DFT results

[HISS] YLuV2O8 (I-4m2): volume per atom = 12.9 A^3/atom
[TM] SrAuPtSi2 (I-4m2): formation energy per atom = -0.65 eV atom⁻¹
[r2SCAN+rVV10] WO3 (P-421m), -1.5% biaxial strain in the (100) plane: volume per atom = 13.4 A^3/atom; vs experiment: unstrained WO3 (P21/c): volume 13.24 Å³/atom (diffraction)
[PET-MAD-S 1.6 (machine-learned potential)] chalcopyrite ZnSnN2 (I-42d), +1% biaxial strain in the (001) plane: volume per atom = 13.6 A^3/atom
[r2SCAN] Ca2Pd4SiGeAs2 (Amm2): density of states within about 0.4 eV of the Fermi energy = 0.434 states/eV per atom, maximum phonon frequency at Γ (simulation cell) = 343.4 1/cm, energy of mixing ΔE_mix (reference states: CaPd2SiAs and CaPd2GeAs, both in space group I4mm) = -0.803 meV per atom
[MGGAC] Ca2Rh3Pd (R-3m): density of states within about 0.2 eV of the Fermi energy = 0.759 states/eV per atom
[PET-OMAD-S (machine-learned potential)] BaNiSn3 (I4mm), -1% biaxial strain in the (001) plane: total energy per atom referenced to zero strain = 1.458 meV per atom, direction-averaged in-plane stress σip (positive for tension) = -0.996 GPa
[HSE06] MgHf2Au3 (P4/mmm): wavenumber of the lowest-lying optical phonon at the Brillouin zone centre (negative if imaginary) = 47.95 1/cm
[PET-MAD-S 1.6+D3(BJ) (machine-learned potential)] La4SeS3At4 (Cm): volume per atom = 36.9 A^3/atom
[PBEsol] AgInTeSe (I212121): formation energy per atom = -0.28 eV atom⁻¹
[WC] W (Im-3m), +2.25% uniaxial strain along [110]: volume per atom = 16.0 A^3/atom; vs experiment: unstrained W (Im-3m): volume 15.85 Å³/atom (298 K, diffraction)
[r2SCAN] CsBe4P2As (P4/mmm) (remark: without LO-TO splitting): highest phonon wavenumber at q = 0 (without LO–TO splitting) = 599 1/cm
[HSEsol] antiperovskite Sr3SnO (Pm-3m) (remark: doubtful: the gap is so narrow that the bands may be crossed or inverted): calculated band gap Eg = 0.13 eV
[HSE06] BaCuZnAl (R3m): density of states within about 0.2 eV of the Fermi energy = 0.398 states/eV per atom, Fermi velocity averaged over the Fermi surface = 5.437 10⁵ m/s
[HSE06] SrRh2Zn (R-3m): calculated band gap Eg = 0.00 eV
[OFR2] TaNbRh2Pt2Zn2 (C222): density of states within about 0.2 eV of the Fermi energy = 0.355 states/eV per atom
[LDA] Mo2SnP (Pmn21): density of states within about 0.2 eV of the Fermi energy = 0.691 states/eV per atom
[PBEsol+DMFT] Rb2PdTe2 (Immm): calculated band gap Eg = 0.68 eV
[PBEsol] Mo (Im-3m), +1.6% biaxial strain in the (111) plane: phonon contribution to the basal-plane electrical resistivity at 300 K = 5.704 μΩ·cm, phonon-induced electrical resistivity in the c direction at 300 K = 5.633 μΩ·cm, λep = 0.439, electron MFP at 300 K = 12.17 nm; vs experiment: unstrained Mo (Im-3m): resistivity 5.17 μΩ cm (273 K), resistivity 5.2 μΩ cm (bulk); unstrained Mo (bcc, Im-3m): electron–phonon coupling constant 0.41 (by McMillan's formula, from McMillan equation with mu* = 0.13)
[rVV10] Ni2PdZn3 (P4/mmm): density of states within about 0.2 eV of the Fermi energy = 0.448 states/eV per atom
[HSE06] Ge5Si2C (Cmm2): volume per atom = 18.8 A^3/atom
[HSE06] ScZrN2 (P4/mmm), -1.5% uniaxial strain along [110]: volume per atom = 11.4 A^3/atom
[optB88-vdW] GeSb3 (R-3m): volume per atom = 31.2 A^3/atom
[LDA] Ga4NAs2Sb (I-4) (remark: without LO-TO splitting): highest phonon wavenumber at q = 0 (without LO–TO splitting) = 521 1/cm
[PBEsol] TiZn2Ga (P4/mmm), on the lattice of VZn2Ga: intrinsic resistivity at 300 K = 8.4 μΩ·cm
[r2SCAN] BaRa3Pd2O6 (C2): mean separation ⟨d⟩ between radium and its 7 closest neighbors = 2.841 Å, mean separation ⟨d⟩ between barium and its 7 closest neighbors = 2.794 Å
[PBEsol] CuGaSn (F-43m), on the lattice of NiGaSn: density of states within about 0.2 eV of the Fermi energy = 0.320 states/eV per atom, Fermi velocity averaged over the Fermi surface = 11.52 10⁵ m/s
[LDA] Mg2AgAlS4 (I-42m): hole effective mass (harmonic mean over directions) = 1.662 m₀
[PBEsol] CsKAgSb (Ama2): θD from elastic constants = 119.9 K
[optPBE-vdW] WMoIrCo (Pmmm), +2.4% biaxial strain in the (001) plane: wavenumber of the lowest-lying optical phonon at the Brillouin zone centre (negative if imaginary) = 103.2 1/cm
[HSE06] KCuS (Cmcm): calculated band gap Eg = 1.62 eV
[PBEsol] Be3N2 (P63/mmc), -1.2% biaxial strain in the (0001) plane: volume per atom = 6.6 A^3/atom; vs experiment: unstrained Be3N2 (Ia-3): volume 6.75 Å³/atom (diffraction)